Simulation summary

1. Ga2NAs (space group No. 156), (0001) biaxial strain, ε∥ = +1%, ε⊥ = 0: GGA-PBEsol ρ × λ parallel to the c axis 83.21 10⁻¹⁶ Ω m², total energy per atom referenced to zero strain 2.237 meV atom⁻¹, average of the two in-plane principal stresses (tension taken as positive) 2.120 GPa
2. MnFe2Si (space group Fm-3m), +0.75% uniaxial strain along [001]: r²SCAN (remark: without LO-TO splitting) highest phonon wavenumber at q = 0 (without LO–TO splitting) 350 1/cm
3. Mg4InNbO8 (space group No. 216): PET-MAD-S 1.6 (machine-learned potential) average volume per atom 11.4 Å^3/atom
4. MoRh (space group P21/m), on the lattice of TaRh: r2SCAN+SOC DOS within ~0.2 eV of EF 0.894 states/eV per atom, avg. Fermi velocity vF 4.268 10⁵ m/s
5. Sc2InY2N5 (space group No. 107): HSE06 calculated minimum direct band gap 1.285 eV
6. SnGe3C2 (space group No. 156), +0.8% isotropic strain within the (0001) plane: r²SCAN min. optical phonon freq. at Γ (imag. as negative) 71.78 1/cm
7. BaCu3O4 (space group No. 65), +3% isotropic strain within the (010) plane: PET-OMat-S (machine-learned potential) average volume per atom 16.2 Å^3/atom [experimental value: unstrained BaCu3O4 (Cmmm): volume 14.80 Å³/atom (diffraction)]
8. TlScF6 (space group No. 148), under an applied pressure of 5 GPa: GGA-PBEsol min. optical phonon freq. at Γ (imag. as negative) 71.44 1/cm
9. Ga3AlPSb3 (space group No. 38): GGA-PBEsol compression modulus 56 GPa
10. MgCdZnSe3 (space group No. 8): HSE06 calculated minimum direct band gap 2.346 eV, orientationally averaged effective hole mass (harmonic average) 0.414 m_e
11. Ga2AsPS6Se2 (space group No. 1): r²SCAN mass per unit volume 3.357 g/cc, average nearest-neighbor distance ⟨dNN⟩ 2.173 Å, lattice parameter a 6.006 Å, unit cell dimension b 6.116 Å, lattice parameter c 8.077 Å, average distance between As and its 4 nearest neighbours 2.220 Å
12. Co4Al5Si3 (space group No. 215): HSE06 formation energy -0.20 eV atom⁻¹